PET-OMAD-S+D3(BJ) (machine-learned potential) gives SrCaMo2O8 (strontium calcium molybdenum oxide) (I-4, no. 82) (superlattice period 1 + 1) a volume per atom of 13 A^3/atom.
When KTaO3 (Pm-3m) is measured, the volume is 12.69 Å³/atom (298 K, diffraction). hybrid DFT (HSE06) predicts that cubic perovskite potassium metatantalate has a volume per atom of 13 A^3/atom.
hybrid DFT (HSE06) predicts that ordered Ta0.25Nb0.75Co (I4mm, no. 107) has a volume per atom of 14 A^3/atom.
r2SCAN+D3(BJ)-ATM predicts that the Ta-V-W compound Ta4VW (Pmmm, no. 47) (superlattice period 1 + 1) has a volume per atom of 17 A^3/atom.
DFT-PBEsol predicts that Mo2RuPtSi2 (molybdenum ruthenium platinum silicide) (P21/c, no. 14) (superlattice period 2 + 2) has a volume per atom of 14 A^3/atom.
DFT (r2SCAN) gives HfTi2AlN (hafnium titanium aluminum nitride) (Cmcm, no. 63) a volume per atom of 15 A^3/atom.
DFT-PBEsol gives TaTi (Pmmm) (1 + 1 superlattice) a volume per atom of 17 A^3/atom.
MACE-MPA-0 (machine-learned potential) gives CdTiAlGa (Pmmm) (3 + 3 superlattice) a volume per atom of 17 A^3/atom.
DFT-PBEsol gives ordered TaMo1.5W1.5 (Pmmm, no. 47) (superlattice period 1 + 1) a volume per atom of 16 A^3/atom.
As measured, HfGeO4 (I41/a) has a volume of 10.34 Å³/atom (diffraction). DFT (r2SCAN) predicts that hafnium germanate (I41/a, no. 88) has a volume per atom of 10 A^3/atom.
DFT-PBEsol gives the Mn-Fe-Ga compound Mn2FeGa (P4/mmm, no. 123) a volume per atom of 12 A^3/atom.
PET-OMat-S (machine-learned potential) predicts that the Ca-La-Zn-Al compound Ca2La2Zn2Al (R3m, no. 160) (superlattice period 4 + 4) has a volume per atom of 29 A^3/atom.
As measured, Na2SiO3 (Cmc21) has a volume of 12.58 Å³/atom (diffraction). MACE-MPA-0 (machine-learned potential) gives Na2SiO3 (Cmc21) a volume per atom of 13 A^3/atom.
DFT (r2SCAN) gives SrPt2Sb2 (P4/nmm) a volume per atom of 23 A^3/atom.
BEEF-vdW gives the Co-Pd-Ni compound CoPdNi2 (R-3m, no. 166) a volume per atom of 12 A^3/atom.
PET-OMat-S (machine-learned potential) gives the Ti-Fe-Al-Ga compound Ti2Fe4AlGa (P4/mmm, no. 123) (superlattice period 1 + 1) a volume per atom of 12 A^3/atom.